Simulation summary

compound; symmetry; case; method; remark; theoretical direct gap Eg,dir [eV]; measured
(101̄0)-oriented GaAl₂P₃ surface; P31m, no. 157; slab thickness = 5.8 Å; r2SCAN+D3(BJ)-ATM; -; 1.763; -
NaCaP; F-43m; -; sX-LDA; -; 2.231; -
KNa₂Sb; -; (110) slab, approximately 8 Å thick; HSE06; -; 0.690; -
SrMg₂I₆; C2/m, no. 12; 2D sheet, 1-layer-thick film; LDA; -; 3.646; -
SrAuP; P2₁3, no. 198; -; r²SCAN; -; 1.101; -
(0 1 0)-oriented BaIrP surface; Cmce, no. 64; slab thickness = 7.7 Å; HSE06; doubtful; 0.246; -
Sn5GeSe6; C2/m; (010) surface, 12.5 Å film; HSE12s; -; 1.163; -
(0 1 0)-oriented ScPb₂BiO₆ surface; P2₁/c, no. 14; slab thickness = 11.7 Å; HSE06; -; 2.465; -
(1 1 0)-oriented AuAlS₂ surface; P2/c, no. 13; slab thickness = 6.3 Å; HSE06; -; 3.517; -
(0 0 1)-oriented pyrite-type ZnO₂ surface; -; slab thickness = 9.8 Å; HSE12; -; 4.583; -
(1 1 0)-oriented CaPtAs surface; Pmc2₁, no. 26; slab thickness = 11.7 Å; HISS; -; 0.682; -
BiRhBr₆; C2, no. 5; 2D sheet, 2L; HISS; -; 3.196; -
ilmenite-type MgGeO3; R-3; (10-11) surface, 16.4 Å film; PBEsol; -; 2.537; bulk MgGeO3 (Pbca): optical gap = 5.68 eV (polycrystal, 295 K, diffuse reflectance)
(0 1 0)-oriented Ga₂Al₂AsSb₃ surface; Cm, no. 8; slab thickness = 6.4 Å; HSE06; -; 0.825; -
ZnSe; P42/mnm; (100) surface, 10.3 Å film; r²SCAN; -; 2.339; bulk ZnSe (F-43m): band gap = 2.82 eV
(112̄0)-oriented RbHS surface; R3m, no. 160; slab thickness = 15.5 Å; HSE06; -; 3.929; -